PBEsol gives rhombohedral CdMgTe$_{2}$ (R3m) a cell volume per atom of 33.8 Å³/atom.

RPBE predicts that tetragonal titanium monoaluminide (TiAl) (P4/nmm) has a cell volume per atom of 16.9 Å³/atom.

PBEsol gives orthorhombic CoW$_{5}$ (Cmmm) (at 5 GPa) a cell volume per atom of 14.7 Å³/atom.

PW91 predicts that CdZnSe2 (P3m1) (at 2 GPa) has a cell volume per atom of 25.9 Å³/atom.

PBE gives VN (P63/mmc) (+1% biaxial strain in the (0001) plane) a cell volume per atom of 8.7 Å³/atom. As measured, unstrained VN (Fm-3m) has a volume of 8.82 Å³/atom (293 K, diffraction).

PET-OMat-S (machine-learned potential) predicts that monoclinic GeSi (C2/m) (+0.75% biaxial strain in the (100) plane) has a cell volume per atom of 22.2 Å³/atom.

revPBE predicts that rhombohedral Ge$_{3}$N$_{8}$Si$_{3}$ (R$\bar{3}$m) has a cell volume per atom of 9.4 Å³/atom.

LDA gives orthorhombic platinum monosilicide a cell volume per atom of 14.8 Å³/atom. In experiments on PtSi (Pnma), the volume is 14.79 Å³/atom (diffraction).

PET-MAD-S 1.6 (machine-learned potential) predicts that rhombohedral AsIn$_{2}$P (R3m) has a cell volume per atom of 27.0 Å³/atom.

r2SCAN predicts that Ga2Al3As5 (R3m) has a cell volume per atom of 22.8 Å³/atom.

PET-OMat-S (machine-learned potential) gives tetragonal CuZr$_{2}$ (I4/mmm) a cell volume per atom of 19.4 Å³/atom. Experimentally, it has a volume of 19.33 Å³/atom (diffraction).

MACE-MPA-0 (machine-learned potential) gives tetragonal O$_{5}$TaV (I4mm) a cell volume per atom of 17.6 Å³/atom. Experimentally, O5TaV (Pnma) has a volume of 16.19 Å³/atom (diffraction).

r2SCAN predicts that tetragonal C$_{2}$NbTi (P4/mmm) has a cell volume per atom of 10.7 Å³/atom.

PET-OMat-S (machine-learned potential) predicts that trigonal HgPbS$_{2}$ (P3m1) has a cell volume per atom of 31.4 Å³/atom.

PBE predicts that hexagonal AuZn (P6$_{3}$/mmc) has a cell volume per atom of 19.2 Å³/atom. In the lab, AuZn (Pm-3m) shows a volume of 15.58 Å³/atom (diffraction).

PET-OMat-S (machine-learned potential) gives triclinic Ge$_{5}$PbSi$_{3}$Sn (P1) a cell volume per atom of 25.2 Å³/atom.

PBE predicts that SnGeHf2O8 (Cmm2) (at 8 GPa) has a cell volume per atom of 11.6 Å³/atom.

LDA predicts that NaBa3N (P63/mmc) has a cell volume per atom of 37.3 Å³/atom.

PBE predicts that rhombohedral Co$_{4}$GeSi$_{3}$ (R3) has a cell volume per atom of 11.3 Å³/atom.

PET-OMat-S (machine-learned potential) predicts that orthorhombic GeMnNi (+3.6% uniaxial strain along [010]) has a cell volume per atom of 13.2 Å³/atom.

PBE+D3(BJ) gives trigonal C$_{3}$GeSi$_{3}$Sn (P3m1) (-0.8% uniaxial strain along [11-20]) a cell volume per atom of 14.0 Å³/atom.

MACE-MPA-0 (machine-learned potential) predicts that tetragonal C$_{2}$SiW (I$\bar{4}$2d) (-2% biaxial strain in the (001) plane) has a cell volume per atom of 11.6 Å³/atom.

r2SCAN predicts that orthorhombic HfSe$_{4}$Ti (Cmmm) (+1.5% uniaxial strain along [100]) has a cell volume per atom of 24.6 Å³/atom.

MACE-MPA-0 (machine-learned potential) gives orthorhombic AsGaInP (Pmm2) a cell volume per atom of 25.1 Å³/atom.